Compound	Space group	System	Method	Remark	Calculated energy band gap [eV]	observed
Sn3PbTe4	Pm-3m	-	M08-HX	-	2.73	-
Mg3Nb2O8	C2/m	-	r2SCAN	-	4.78	-
H6 Rb3 Rh1	#225	P = 6 GPa	HSE06	-	4.97	-
Cu2 Ir1 Mo4 Rh1	#123	-1.5% biaxial strain parallel to (001)	HSE06	-	0.00	-
1T-niobium ditelluride	#164	uniaxial [11-20] strain of -2.4%	HISS	-	0.00	unstrained NbTe2 (phase not stated): band gap = 0 eV (metallic, no gap)
Cd1 Mg2 Se4 Sn1	#12	in the Mg2SnZnSe4 lattice	GW (G0W0 from r2SCAN)	-	0.89	-
Al1 As2 In4 N3	#8	-	HISS	-	0.00	-
Ba2 Br6 K1 Tl1	#146	-	BLYP	-	4.43	-
La1 Ni1 O2	#123	-	PBEsol	-	0.00	-
Ga2 N4 Sn1 Zn1	#6	-	HISS	-	2.45	-
Ge2 Sb2 Se5	#8	uniaxial ε_[100] = +1.5%, ε_⊥ = 0	HSE06	doubtful: the cells may differ in a second way, such as a distortion that only some of them made, so their differences needn't come from the stated change	0.30	-
C6Cl4S4	P21/c	-1.2% uniaxial strain along [001]	HSE06+D3(BJ)	-	2.03	-
Cu1 Mo1 Ta6 W4	#44	-	HSE06	-	0.00	-
Al6 Ga2 Mn1	#189	uniaxial ε_[0001] = +2%, ε_⊥ = 0	HSE06	-	0.00	-
CuSnAgIn	Pmm2	-	PBEsol	-	0.00	-
2H-niobium diselenide	-	uniaxial [11-20] strain of -1%	HSE06+D3(BJ)	-	0.00	unstrained NbSe2 (2H, P63/mmc): band gap = 0 eV (a metal, no gap)
B2 MnRh	-	-	HISS	-	0.00	-
Ba1 O6 Sr1 Zr2	#123	-	PBEsol	doubtful: the cells may differ in a second way, such as a distortion that only some of them made, so their differences needn't come from the stated change	3.22	-
perovskite YRuO3	-	-	TM	-	0.00	band gap = 0.07 eV (temperature dependence of resistivity)
Hf1 Mo1 N3 W1	#44	-	rev-vdW-DF2	-	0.00	-
tellurium disulfide (TeS2)	#164	-	r2SCAN50	-	2.47	-
Be1 Cd6 Te7	#146	-	DD-r2SCANH	-	1.96	-
Bi1 In1 S2	#166	-	HSEsol	-	0.00	-
Au3 Co2 Ti3	#189	P = 4 GPa	r2SCAN	-	0.00	-
Ba4Pt2AuZn	P-6m2	+2.4% biaxial strain in the (11-20) plane, other dimensions held	PBEsol	-	0.00	-
C8H10O4	#4	-	PBE0	-	7.47	-
Cu2 Ge1 Mg1 Se4	#82	-	B3PW91	-	1.68	-
C6H8Cl2N2Pd	#13	-1% biaxial strain parallel to (010)	B3LYP	-	3.19	-
LaMnIn5	P4/mmm	-1% biaxial strain in the (100) plane	rMS-RPBEl	-	0.00	-
Ag3 Sc3 Te8 V1	#166	P = 6 GPa	HSE06	-	0.00	-
C1 Nb1 Zr1	#164	P = 2.5 GPa	HSE06	-	0.00	-
F1 Na3 Te1	#221	+0.5% biaxial strain parallel to (001)	DSH	-	3.86	-